We ran DFT-PBEsol on a (0001) film of Fe3Ni2 (about 8 Å thick ({111} on the underlying cubic axes), with W for the outermost Fe) and found that its WF is 3.80 eV.
When Al8C3Si3 [Cm] is calculated with PET-MAD-S 1.6 (machine-learned potential), the V/N is 15.8 Å³/atom.
We ran DFT-PBE on orthorhombic Al2GaP3 [Imm2, #44] and found that its theoretical band-gap energy is 1.65 eV.
We ran DFT-PBEsol on trigonal NiMn2O3 [P-3m1, #164] and found that its formation energy from the elements is -0.98 eV/atom.
When tetragonal SnCuO2 [P4mm, #99] is calculated with PBE+D3(BJ), the cell length a is 3.845 Å, the cell parameter along the c axis is 4.148 Å, the density is 5.802 g/cm3, the avg. NN distance rNN is 2.031 Å and the average spacing between neighboring layers is 4.149 Å.
When rhombohedral GaMnV2O6 [R3, #146] is calculated with PET-OMat-S (machine-learned potential), the V/N is 10.7 Å³/atom.
We ran DFT-PBEsol on orthorhombic AuPd2Mn3 [Cmmm, #65] and found that its cell length a is 4.034 Å, its cell length b is 12.09 Å, its cell parameter along the c axis is 3.618 Å, its density is 10.82 g/cm3, its avg. NN distance rNN is 2.692 Å and its separation of the closest pair of atoms is 2.683 Å.
We ran DFT-r2SCAN on the point defect v_Cl^0 in a sheet of WCu2P2Cl2 (supercell size: 28 atoms) (remark: doubtful) and found that its E_vac − E_VBM is 4.82 eV.
We ran DFT-PBEsol on the point defect Se_Sb^0 (6-fold site) in a sheet of Sb2Se3 (antimony selenide) (supercell of 30 atoms, under antimony-rich conditions) (remark: doubtful) and found that its defect formation enthalpy ΔHf is 1.81 eV.
When a neutral Ge vacancy in Ru4GeSi3 [R3] (32-atom cell, from the pure elements) is calculated with DFT-PBE, the defect formation enthalpy ΔHf is 2.22 eV.
When a 2D slab of hexagonal BN (boron nitride) [P-6m2, #187] (N = 2 layers) is calculated with rev-vdW-DF2, the theoretical band-gap energy is 4.48 eV. As measured, BN (P-6m2) has an optical gap of 5.83 eV (film, 1 layer, UV-vis absorption).
When the monoclinic PtIrGeSi(010) surface [P21/m, #11] (slab thickness = 7.2 Å) is calculated with DFT-PBEsol, the specific surface energy is 1.91 J/m^2.